## CdSnO3 (P21/m), -2.25% axial strain in the [010] direction
GGA-PBEsol results
remark: without LO-TO splitting
top zone-centre optical mode: 657 cm-1

## Hf3Sb (Pm-3n)
r²SCAN results
remark: without LO-TO splitting
top zone-centre optical mode: 202 cm-1

## CaScCu2Pb2 (P-3m1), (0001) in-plane biaxial strain of +1.5%
SevenNet-0 (machine-learned potential) results
remark: without LO-TO splitting
top zone-centre optical mode: 164 cm-1

## hexagonal MoTe2, +1% axial strain in the [0001] direction
rVV10 results
remark: without LO-TO splitting
top zone-centre optical mode: 273 cm-1
observed: unstrained MoTe2 (P63/mmc): highest zone-centre phonon 290 cm⁻¹ (micro-Raman)

## Cs2Li2Cd2Te3Se (C2)
GGA-PBEsol results
remark: without LO-TO splitting
top zone-centre optical mode: 304 cm-1

## Na2KAt3 (P-3m1)
GGA-PBEsol results
remark: without LO-TO splitting
top zone-centre optical mode: 154 cm-1

## HfCu2 (P6/mmm)
GGA-PBEsol results
remark: without LO-TO splitting
top zone-centre optical mode: 245 cm-1

## Ti2Pt2NiCuAl2 (P-4m2), -1% axial strain in the [001] direction
MACE-MPA-0 (machine-learned potential) results
remark: without LO-TO splitting
top zone-centre optical mode: 302 cm-1

## Zr2NiAl (Pmm2)
GGA-PBEsol results
remark: without LO-TO splitting
top zone-centre optical mode: 348 cm-1

## ZnMn2SnO6 (R3)
r²SCAN results
remark: without LO-TO splitting
top zone-centre optical mode: 612 cm-1

## Ba2SrIn (P4/mmm)
HSE results
remark: without LO-TO splitting
top zone-centre optical mode: 85 cm-1

## W (Pm-3n), (110)-plane biaxial strain: +2.4%, cell clamped out of plane
r²SCAN results
remark: without LO-TO splitting
top zone-centre optical mode: 225 cm-1